fcc Cu, at 3 GPa
functional: GFN1-xTB (tight binding)
mean atomic volume: 13.4 Å³/atom
lab value: Cu (Fm-3m) at ambient pressure: volume 11.81 Å³/atom (diffraction)

TaP [#109]
functional: DFT-PBE
mean atomic volume: 15.9 Å³/atom

B2AsSb [R3m], -0.75% uniaxial strain along [0001]
functional: MACE-MPA-0 (machine-learned potential)
mean atomic volume: 16.1 Å³/atom

MgO [#225]
functional: DFT-PBEsol
mean atomic volume: 9.4 Å³/atom
lab value: volume 9.35 Å³/atom (300 K, diffraction)

NaSbF6 [#225], +1.5% uniaxial deformation along [111]
functional: DFT-PBEsol
mean atomic volume: 18.4 Å³/atom
lab value: unstrained NaSbF6 (Fm-3m): volume 17.13 Å³/atom (diffraction)

TaNbSi [#156]
functional: DFT-r2SCAN
mean atomic volume: 17.6 Å³/atom

CdO [#225], (111) in-plane biaxial strain of -0.75%
functional: PBE+D3(BJ)
mean atomic volume: 13.3 Å³/atom
lab value: unstrained CdO (Fm-3m): volume 12.95 Å³/atom (diffraction)

MgAu2 [#227]
functional: MACE-MPA-0 (machine-learned potential)
mean atomic volume: 20.0 Å³/atom